Calculated properties

Measurements on Ge (Fd-3m) find a volume of 22.63 Å³/atom (298 K, diffraction). According to DFT-PBE, 4H-Ge [P6₃/mmc, #194] has a volume of 24.0 Å3/atom.
According to DFT-PBEsol, CoNiPd [P3m1, #156] has a volume of 12.0 Å3/atom.
At the DFT (LDA) level, Ge₄Pb₂SiSn [Amm2, #38] (under biaxial strain of -0.75% in the (010) plane) shows a volume of 26.1 Å3/atom.
At the DFT (LDA) level, GeN₈Si₂Sn₂Zr [Pm, #6] shows a volume of 13.6 Å3/atom.
According to PBE+D3(BJ), AsB₂Sb [R3m, #160] has a volume of 15.7 Å3/atom.
According to PET-OMat-S (machine-learned potential), HfMoN2 [P-3m1] (-3% biaxial strain in the (0001) plane) has a volume of 10.6 Å3/atom.
According to DFT-PBEsol, PdPtSi₂ [Pmn2₁, #31] (under biaxial strain of +2.4% in the (100) plane) has a volume of 15.0 Å3/atom.
According to MACE-MPA-0 (machine-learned potential), CoCrFe₂ [I4/mmm, #139] has a volume of 11.1 Å3/atom.
At the PET-OMat-S (machine-learned potential) level, H₂LaNiSn [P6₃/mmc, #194] (+3% uniaxial strain parallel to [0001]) shows a volume of 15.1 Å3/atom.
At the PET-MAD-S 1.6 (machine-learned potential) level, Li2TaNbS6 [R3] (-2% biaxial strain in the (0001) plane) shows a volume of 18.7 Å3/atom.
In the lab, unstrained NaCuHfSe3 (Pnma) shows a volume of 22.00 Å³/atom (diffraction). At the PET-OMat-S (machine-learned potential) level, NaCuHfSe3 [Pnma] (+3.6% uniaxial strain along [001]) shows a volume of 23.0 Å3/atom.
At the PET-OMat-S (machine-learned potential) level, GeSSn₄Te₄ [R3m, #160] shows a volume of 30.7 Å3/atom.